Calculated properties

Compound & Space group & Functional & Result & experiment \\
\hline
Sr$_{2}$Au$_{3}$GaAl$_{4}$ & P$\bar{4}$m2 & r2SCAN & field gradient Vzz (Sr) 2.67 ×10²¹ V/m²; field gradient's asymmetry (Sr) 0.49; quadrupole coupling size (Sr) 19.7 MHz; highest NQR line (Sr) 3.21 MHz; field gradient Vzz (Ga) -7.07 ×10²¹ V/m²; field gradient's asymmetry (Ga) 0.00 & - \\
KVNiAs$_{2}$ & I$\bar{4}$m2 & r2SCAN & field gradient Vzz (K) -1.25 ×10²¹ V/m²; field gradient's asymmetry (K) 0.00; quadrupole coupling size (K) 1.83 MHz; highest NQR line (K) 0.914 MHz; field gradient Vzz (V) 4.38 ×10²¹ V/m²; field gradient's asymmetry (V) 0.00 & - \\
ZnZr$_{2}$Se$_{4}$ & Fd$\bar{3}$m & r2SCAN & field gradient Vzz (Zn) 0.00 ×10²¹ V/m²; field gradient Vzz (Zr) 2.33 ×10²¹ V/m²; field gradient's asymmetry (Zr) 0.00; quadrupole coupling size (Zr) 9.91 MHz; highest NQR line (Zr) 2.97 MHz; field gradient Vzz (Se) 9.39 ×10²¹ V/m² & - \\
Y$_{2}$ZrPt$_{2}$ & P4/mbm & r2SCAN & field gradient Vzz (Y) -6.75 ×10²¹ V/m²; field gradient's asymmetry (Y) 0.48; field gradient Vzz (Zr) 9.73 ×10²¹ V/m²; field gradient's asymmetry (Zr) 0.00; quadrupole coupling size (Zr) 41.4 MHz; highest NQR line (Zr) 12.4 MHz & - \\
SrCd$_{5}$Cl$_{12}$ & C2/m & r2SCAN+rVV10 & field gradient Vzz (Sr) 2.40 ×10²¹ V/m²; field gradient's asymmetry (Sr) 0.01; quadrupole coupling size (Sr) 17.7 MHz; highest NQR line (Sr) 2.95 MHz & - \\
Ti$_{2}$Mn$_{2}$RhIrGe$_{2}$ & P$\bar{4}$m2 & r2SCAN & field gradient Vzz (Ge) 0.33 ×10²¹ V/m²; field gradient's asymmetry (Ge) 0.99; quadrupole coupling size (Ge) 1.57 MHz; highest NQR line (Ge) 0.239 MHz & - \\
Ba$_{2}$Zn$_{2}$In & Immm & r2SCAN & field gradient Vzz (Ba) 0.94 ×10²¹ V/m²; field gradient's asymmetry (Ba) 0.54; quadrupole coupling size (Ba) 5.38 MHz; highest NQR line (Ba) 2.82 MHz; field gradient Vzz (Zn) 4.65 ×10²¹ V/m²; field gradient's asymmetry (Zn) 0.90 & - \\
Cu$_{3}$SnSe$_{3}$S & Cm & r2SCAN & field gradient Vzz (Sn) 1.17 ×10²¹ V/m²; field gradient's asymmetry (Sn) 0.17; field gradient Vzz (S) 10.1 ×10²¹ V/m²; field gradient's asymmetry (S) 0.06; quadrupole coupling size (S) 16.9 MHz; highest NQR line (S) 8.44 MHz & - \\
Sr$_{6}$RhPd & C2/m & r2SCAN+rVV10 & field gradient Vzz (Rh) -0.47 ×10²¹ V/m²; field gradient's asymmetry (Rh) 0.85; field gradient Vzz (Pd) -1.70 ×10²¹ V/m²; field gradient's asymmetry (Pd) 0.58; quadrupole coupling size (Pd) 27.1 MHz; highest NQR line (Pd) 7.69 MHz & - \\
Na$_{4}$MnNp$_{3}$Se$_{8}$ & R$\bar{3}$m & r2SCAN+rVV10 & field gradient Vzz (Mn) 0.24 ×10²¹ V/m²; field gradient's asymmetry (Mn) 0.06; quadrupole coupling size (Mn) 1.90 MHz; highest NQR line (Mn) 0.569 MHz & - \\
K2CO3 & P21/c & r2SCAN & field gradient Vzz (C) 3.09 ×10²¹ V/m²; field gradient's asymmetry (C) 0.03 & - \\
silver lanthanum tungstate & C2/m & r2SCAN & field gradient Vzz (Ag) -8.20 ×10²¹ V/m²; field gradient's asymmetry (Ag) 0.22; field gradient Vzz (La) -7.73 ×10²¹ V/m²; field gradient's asymmetry (La) 0.11; quadrupole coupling size (La) 38.5 MHz; highest NQR line (La) 8.24 MHz & - \\
Zr$_{6}$NiSn$_{2}$H$_{10}$ & P$\bar{6}$2c & r2SCAN & field gradient Vzz (Ni) -2.70 ×10²¹ V/m²; field gradient's asymmetry (Ni) 0.00; quadrupole coupling size (Ni) 10.6 MHz; highest NQR line (Ni) 5.29 MHz; field gradient Vzz (Sn) 11.2 ×10²¹ V/m²; field gradient's asymmetry (Sn) 0.00 & - \\
ZrPdAl & P$\bar{6}$2m & r2SCAN & field gradient Vzz (Zr) 3.22 ×10²¹ V/m²; field gradient's asymmetry (Zr) 0.39; quadrupole coupling size (Zr) 13.7 MHz; highest NQR line (Zr) 4.00 MHz; field gradient Vzz (Al) 0.81 ×10²¹ V/m²; field gradient's asymmetry (Al) 0.70 & - \\
rutile magnesium fluoride & P4$_{2}$/mnm & r2SCAN & field gradient Vzz (Mg) 0.70 ×10²¹ V/m²; field gradient's asymmetry (Mg) 0.24; quadrupole coupling size (Mg) 3.37 MHz; highest NQR line (Mg) 0.999 MHz; field gradient Vzz (F) -4.72 ×10²¹ V/m²; field gradient's asymmetry (F) 0.31 & field gradient asymmetry = 0.32 (for Mg, at the Mg site, by nuclear magnetic resonance, on a powder), quadrupole coupling = 3.51 MHz (for Mg, for ²⁵Mg, by nuclear magnetic resonance, on a powder) \\
EuCd$_{2}$As$_{2}$ & P$\bar{3}$m1 & r2SCAN+rVV10 & field gradient Vzz (Eu) 1.60 ×10²¹ V/m²; field gradient's asymmetry (Eu) 0.00; quadrupole coupling size (Eu) 34.9 MHz; highest NQR line (Eu) 10.5 MHz; field gradient Vzz (Cd) 1.61 ×10²¹ V/m²; field gradient's asymmetry (Cd) 0.00 & - \\